1. HfRhP in F-43m, cubic: LDA electron band mass 0.73 m₀
2. HfTiN₂O in I4mm, tetragonal: MACE-MPA-0 (machine-learned potential) formation energy from the elements -2.18 eV per atom
3. Cu₂Ga₂Se₃S in C2, monoclinic: PBEsol hole effective mass (harmonic mean over directions) 0.149 m₀, isotropic shear modulus μ (Hill approximation) 32.21 GPa, Young's modulus (Voigt–Reuss–Hill average) 84.39 GPa, highest phonon frequency at q = 0 for the cell used in the calculation 320.8 1/cm, alloy formation enthalpy from the I-42d parent compounds CuGaSe₂ and CuGaS₂ 3.726 meV/atom, Poisson's ratio from the Hill-averaged bulk and shear moduli 0.310
4. GaAl₃P₂As₂ in Cmm2, orthorhombic: HSE06 highest phonon frequency at q = 0 for the cell used in the calculation 425.4 1/cm
5. BaLaNi2As2 in P-3m1: PBEsol+DMFT largest persistent d-electron local moment in the paramagnet 0.103 μB, largest instantaneous d-electron local moment 0.972 μB, quasiparticle mass enhancement 1.364
6. gallium tantalate in C2/m, monoclinic: HSE06 calculated electronic band gap 5.78 eV; vs lab value: GaTaO4 (P2/c): band gap = 4.61 eV (powder, diffuse reflectance)
7. Mg₃Cd₃Zn₄Sn₂ in I4/mmm, tetragonal: PET-OMAD-S (machine-learned potential) formation energy from the elements -0.03 eV per atom
8. Ag₃Cu₂ in Fmmm, orthorhombic: r²SCAN+SOC average DOS within approximately ±0.4 eV of the Fermi level 0.263 states/eV per atom